First-principles data

Task: estimate the HSE06@PBE result for ordered In0.5Al0.5N (P3m1) (+0.5% strain applied along the [0001] axis).
Answer: computed Eg 2.0 eV
In the lab, In0.5Al0.5N (alloy, wurtzite, P63mc) shows an optical gap of 2.56 eV (film, sputtered on sapphire, degenerate n-type 10^20-10^21 cm-3, Burstein-Moss shifted).

Task: estimate the PBE+U result for the cesium rubidium cobalt oxide Cs4Rb2Co2O5 (C2/m).
Answer: a 7.304 Å, lattice constant b 12.38 Å, unit-cell edge length c 7.230 Å and β (conventional cell) 94.80 deg

Q: What does GGA-PBEsol give for a two-dimensional structure of Nb1 O1 S1 (both in-plane lattice constants changed by -1.2%)?
A: The computed Eg is 0.0 eV.

Q: What does GGA-PBE give for the hafnium molybdenum nitride HfMo3N4 (C2/m)?
A: The volume is 11 Å^3/atom.

Q: What does PBEsol+U give for the lead tin titanium oxide Pb2SnTiO6 (Pm)?
A: The volume is 13 Å^3/atom.

Task: estimate the r²SCAN+rVV10 result for the hafnium zirconium selenide Hf2ZrSe6 (P-3m1).
Answer: computed direct band gap 1.285 eV

Task: estimate the r²SCAN result for RuCo (R-3m).
Answer: net magnetic moment μ 0.0 μB per atom

Q: What does GGA-PBEsol give for titanium disulfide (TiS2) (Fm-3m) (at 4 GPa)?
A: The DOS at EF is 1.184 states/eV per atom, the mean carrier speed at the Fermi energy is 2.404 10⁵ m/s and the H − H(P42/nmc) is 74.64 meV/atom.

Q: What does revPBE give for ordered Sn0.5Si0.5O2 (C2) (remark: doubtful: it includes the strain energy of another functional's geometry)?
A: The E_f is -1.9 eV/atom.

Q: What does WC give for hexagonal niobium disilicide?
A: The electronic density of states near the Fermi level (within about 0.2 eV) is 0.378 states/eV per atom.

Q: What does GGA-PBE give for rutile titanium dioxide?
A: The density is 4.139 g/cm³, the avg. NN distance rNN is 1.960 Å, the a is 4.647 Å, the unit-cell edge length c is 2.968 Å and the minimum nearest-neighbour distance for Ti is 1.960 Å.
As measured, it has a density of 4.25 g/cm³ (rutile, from X-ray cell) and a = 4.594, c = 2.959 Å (rutile).

Task: estimate the PET-MAD-S 1.6 (machine-learned potential) result for the titanium niobium nitride TiNbN2 (P4/mmm) (-0.5% strain applied along the [110] axis).
Answer: volume 10 Å^3/atom

Task: estimate the revTPSS result for O8 Si1 Y4 (C2/m) (at 1.5 GPa).
Answer: me* 0.55 m_0

Q: What does PET-MAD-S 1.6 (machine-learned potential) give for Al4NP3 (R3m) (on the lattice of Ga4NP3)?
A: The B0 is 95 GPa.

Q: What does HSE06@PBE give for Cd6S3Se2Te (Cm) (+0.5% uniaxial strain along [100])?
A: The computed Eg is 1.2 eV.

Task: estimate the PW91 result for intermetallic HfV (P-6m2).
Answer: net magnetic moment μ 0.6 μB per atom